First-principles data

Compound; Symmetry; System; Method; Remark; Result; expt.
La3YAl2O9; P3m1; -; PBEsol; -; cell volume per atom 13.3 Å³ per atom; -
SiSb4S7; P-3m1; -; r2SCAN; doubtful: it includes the strain energy of another functional's geometry; formation energy per atom -0.17 eV per atom; -
tetragonal rutile SnO2; -; +1.5% isotropic strain within the (100) plane; r²SCAN+rVV10; -; "harmonic mean of the directional hole effective masses 1.483 m_e; strain energy per atom 4.757 meV/atom; mean in-plane normal stress in the tension-positive convention 4.219 GPa"; -
Sr2HfNbSe6; P4/mmm; -; vdW-DF; -; DOS within ~0.2 eV of EF 0.329 states/eV per atom; -
Fe2PdNi5; Pbam; +0.5% isotropic strain within the (001) plane; EAM (force field); -; cell volume per atom 11.7 Å³ per atom; -
Pb3Au2Zn2P4; P-3m1; -; r2SCAN; -; "unit-cell edge length a 4.148 Å; c-axis length 16.09 Å; mass density 8.798 g/cm3; mean nearest-neighbour distance 2.633 Å; minimum distance from Pb to its nearest neighbors 3.095 Å; longest Pb bond length in the first coordination shell 3.554 Å"; -
Mn6CoNi; P-6m2; -; PBEsol; -; formation energy per atom -0.02 eV per atom; -
Mg7In; P-6m2; -; r2SCAN; -; cell volume per atom 22.3 Å³ per atom; -
RbLi2YCl6; R-3; -; SevenNet-l3i5 (machine-learned potential); -; formation energy per atom -2.10 eV per atom; -
Sc2Pb3Ge; Pm; -; PET-OMat-S (machine-learned potential); -; formation energy per atom -0.26 eV per atom; -
ordered InTe0.5Se0.5; Ima2; -; PBEsol; -; formation energy per atom -0.32 eV per atom; -
Ir2Sn2SeS; Pc; +2.4% biaxial strain in the (010) plane; PBEsol; -; "strain energy per atom 18.11 meV/atom; mean in-plane normal stress in the tension-positive convention 6.016 GPa"; -
Sr3MgO; Pm-3m; -; PET-OMat-S (machine-learned potential); -; "VRH shear modulus G 14.59 GPa; polycrystalline Young's modulus (Hill) 38.07 GPa; elastic stiffness constant C11 40.44 GPa; elastic stiffness constant C12 28.48 GPa; elastic stiffness constant C44 26.10 GPa; νH 0.305"; -
VFe2Pd6; Fmmm; -2% strain applied along the [001] axis; PBEsol+DMFT; -; "long-time d-shell moment in the paramagnet (maximum over sites) 2.569 Bohr magnetons; maximum equal-time d-shell moment 2.787 Bohr magnetons"; -
KAgO2; C2/m; -; HSE06; -; "computed min. direct gap 3.041 eV; relative total energy (Pmmm phase taken as zero) -0.140 meV/atom"; -
Ti2NbSb; Ama2; -; LDA; -; computed band gap Eg 0.00 eV; -
kagome FeGe; -; +2.4% axial strain along [11-20] at fixed cross-section; PBEsol; -; net magnetization 0.65 μ_B/atom; unstrained FeGe (B20, P213): saturation moment per atom 0.5 μB (bulk, field-saturated helimagnet)
PbSnO3; I4/mcm; -; HSE06; -; computed band gap Eg 3.01 eV; PbSnO3 (Fd-3m): band gap 2.8 eV (powder, UV-vis diffuse reflectance)
PdIn5; P4/mmm; -0.75% strain applied along the [110] axis; OFR2; -; DOS within ~0.2 eV of EF 0.386 states/eV per atom; -
Ca2Ag2GaSn3; Cm; under 0.5 GPa; PBEsol; -; "DOS within ~0.2 eV of EF 0.379 states/eV per atom; VRH shear modulus G 21.03 GPa; polycrystalline Young's modulus (Hill) 56.49 GPa; νH 0.343; longitudinal sound velocity vl (polycrystalline) 3.665 km s⁻¹; transverse acoustic velocity vT in polycrystalline form 1.792 km s⁻¹"; -
Ba3MoO6; C2/m; -; PBEsol; -; "absorption edge at α = 10 μm⁻¹ 2.960 eV; optical reflectance for 589 nm light 19.91 %; n(589 nm) 2.612; imaginary part of the refractive index at 589 nm 0.000; n(193 nm) 2.551; imaginary part of the refractive index at 193 nm 0.845"; -
RhPdBi; P4/nmm; -; HSE06; doubtful: the cell is unstable against strain in DFT; "elastic stiffness constant C11 167.1 GPa; elastic stiffness constant C12 106.7 GPa; elastic stiffness constant C13 102.1 GPa; elastic stiffness constant C33 214.3 GPa; elastic stiffness constant C44 -40.44 GPa"; -
SrAg2Se2; C2/c; -; PBEsol; -; cell volume per atom 24.1 Å³ per atom; -
MgCd5S3Te3; P3m1; keeping the MgZn5S3Te3 lattice; r2SCAN; -; "mean nearest-neighbour distance 2.449 Å; average of the 4 shortest interatomic distances from the Cd site 2.532 Å"; -
Mg5NiIn; P4/mmm; -; MACE-MPA-0 (machine-learned potential); without LO-TO splitting; top zone-centre optical mode 259 1/cm; -
Fe2C; I4/mcm; under 4 GPa; PBEsol; -; ΔV/V0 -1.444 %; -
SiSe2; P-3m1; -1% strain applied along the [11-20] axis; rev-vdW-DF2; -; cell volume per atom 21.5 Å³ per atom; unstrained SiSe2 (Ibam): volume 28.25 Å³/atom (diffraction)
Ta4IrCu3; Pmmm; +2.25% axial strain along [010] at fixed cross-section; PBEsol; -; computed band gap Eg 0.00 eV; -
Ba4BiTe2Br; I4/mmm; -; PET-OMAD-S+D3(BJ) (machine-learned potential); -; formation energy per atom -1.64 eV per atom; -
Re4Fe2PdNi3; P4mm; -; PBEsol; -; "mass density 15.03 g/cm3; mean nearest-neighbour distance 2.533 Å; unit-cell edge length a 3.064 Å; c-axis length 13.40 Å; average of the 14 shortest interatomic distances from the Pd site 2.736 Å"; -
ZnBi2O4; C2/m; -; MACE-MPA-0 (machine-learned potential); -; cell volume per atom 16.7 Å³ per atom; -
SnSi6C7; Imm2; -; PET-OMat-S (machine-learned potential); -; "VRH shear modulus G 159.9 GPa; polycrystalline Young's modulus (Hill) 374.6 GPa; νH 0.171; Vickers hardness (empirical model) 24.15 GPa; longitudinal sound velocity vl (polycrystalline) 10.12 km s⁻¹; transverse acoustic velocity vT in polycrystalline form 6.377 km s⁻¹"; -